First-principles data

- V2C [P-3m1], on the lattice of Ta2C: r2SCAN electronic DOS in a window of about ±0.2 eV centered on the Fermi energy 0.868 states/eV per atom, mean carrier speed at the Fermi energy 1.707 10⁵ m/s
- La2CuZrS6 [Fm-3m], same cell size and shape as La2CuTiS6: PBE electronic DOS in a window of about ±0.2 eV centered on the Fermi energy 0.271 states/eV per atom
- ordered Hf0.5Zr0.5C [P4/mmm], ε = -3.6% along [001], all other strain components zero: PBEsol electronic DOS in a window of about ±0.2 eV centered on the Fermi energy 0.135 states/eV per atom, strain energy 29.80 meV/atom, σ (uniaxial, tension positive) -22.61 GPa
- LaCo2P2 [I4/mmm], on the lattice of LaRu2P2: PBEsol electronic DOS in a window of about ±0.2 eV centered on the Fermi energy 0.667 states/eV per atom, spin polarisation of the electronic states near the Fermi level -0.26 %, highest spin moment of any atom 0.773 μB; vs expt.: unstrained LaCo2P2 (tetragonal ThCr2Si2-type, I4/mmm): ordered moment 0.44 μB (for Co, neutron powder diffraction)
- Cu3Au-type PtCu3: PBE electronic DOS in a window of about ±0.2 eV centered on the Fermi energy 0.444 states/eV per atom, G_Hill 53.78 GPa, VRH Young's modulus 145.7 GPa, elastic tensor component C11 209.0 GPa, elastic tensor component C12 145.8 GPa, elastic tensor component C44 76.80 GPa
- MoRu [P-6m2], -2% strain applied along the [11-20] axis: PBEsol electronic DOS in a window of about ±0.2 eV centered on the Fermi energy 0.870 states/eV per atom, mean carrier speed at the Fermi energy 5.211 10⁵ m/s, strain energy 6.140 meV/atom, σ (uniaxial, tension positive) -7.358 GPa
- Cs2AuTlI6 [P4/mmm], under 2 GPa: PBEsol (remark: doubtful) electronic DOS in a window of about ±0.2 eV centered on the Fermi energy 0.214 states/eV per atom
- Pd4AuAgSn4 [Pm], +4.5% shear, axes [100] and [010]: PBE electronic DOS in a window of about ±0.2 eV centered on the Fermi energy 0.349 states/eV per atom
- VZn3 [Pm-3m], ε_biax = -3% in the (001) plane: WC electronic DOS in a window of about ±0.2 eV centered on the Fermi energy 0.447 states/eV per atom, mean carrier speed at the Fermi energy 3.786 10⁵ m/s, strain energy 18.54 meV/atom, average in-plane stress (tensile positive) -8.299 GPa
- HfScAuGa [F-43m]: LDA (VWN) electronic DOS in a window of about ±0.2 eV centered on the Fermi energy 1.270 states/eV per atom, mean carrier speed at the Fermi energy 2.040 10⁵ m/s
- Ta3Cr3Ga2 [Pmm2]: r2SCAN (remark: doubtful) electronic DOS in a window of about ±0.2 eV centered on the Fermi energy 0.696 states/eV per atom, spin polarisation of the electronic states near the Fermi level 0.46 %, highest spin moment of any atom 2.192 μB
- LaCuPS [P4/nmm]: PBEsol electronic DOS in a window of about ±0.2 eV centered on the Fermi energy 0.223 states/eV per atom
- Nb4TiCN4 [R3m], under 2.5 GPa: PBE electronic DOS in a window of about ±0.2 eV centered on the Fermi energy 0.450 states/eV per atom
- ordered W2Si0.5Ge2.5 [Imm2]: LAK (remark: doubtful) electronic DOS in a window of about ±0.2 eV centered on the Fermi energy 0.610 states/eV per atom
- ZrMoSi2 [Pmm2]: LDA electronic DOS in a window of about ±0.2 eV centered on the Fermi energy 0.455 states/eV per atom, mean carrier speed at the Fermi energy 5.437 10⁵ m/s, G_Hill 65.60 GPa, VRH Young's modulus 173.8 GPa, Poisson's ratio νH in the Hill approximation 0.325, longitudinal sound velocity vl (polycrystalline) 6.293 km s⁻¹
- WRe [Pm-3m], under 16 GPa: revPBE+SOC electronic DOS in a window of about ±0.2 eV centered on the Fermi energy 0.775 states/eV per atom, mean carrier speed at the Fermi energy 6.344 10⁵ m/s
- Pt3PdSi4 [Pm]: PBE electronic DOS in a window of about ±0.2 eV centered on the Fermi energy 0.230 states/eV per atom
- PdPt3GeSi3 [Pm]: WC electronic DOS in a window of about ±0.2 eV centered on the Fermi energy 0.260 states/eV per atom
- MoNbN2 [P4/mmm]: r2SCAN electronic DOS in a window of about ±0.2 eV centered on the Fermi energy 0.578 states/eV per atom
- ordered InP0.5Sb0.5 [P3m1], ε_biax = -2.4% in the (10-10) plane: PBEsol electronic DOS in a window of about ±0.2 eV centered on the Fermi energy 0.049 states/eV per atom, strain energy 11.33 meV/atom, average in-plane stress (tensile positive) -2.386 GPa
- ThIr2Si2 [P4/nmm]: r2SCAN electronic DOS in a window of about ±0.2 eV centered on the Fermi energy 0.468 states/eV per atom
- SrRu2TiO6 [P4/mmm]: LAK electronic DOS in a window of about ±0.2 eV centered on the Fermi energy 0.548 states/eV per atom, spin polarisation of the electronic states near the Fermi level -44.65 %, highest spin moment of any atom 1.065 μB
- InAlGe [P6_3/mmc], under 4 GPa: PBEsol (remark: doubtful) electronic DOS in a window of about ±0.2 eV centered on the Fermi energy 0.426 states/eV per atom
- EuGe2-type CaSi2: PBEsol electronic DOS in a window of about ±0.2 eV centered on the Fermi energy 0.199 states/eV per atom, mean carrier speed at the Fermi energy 6.477 10⁵ m/s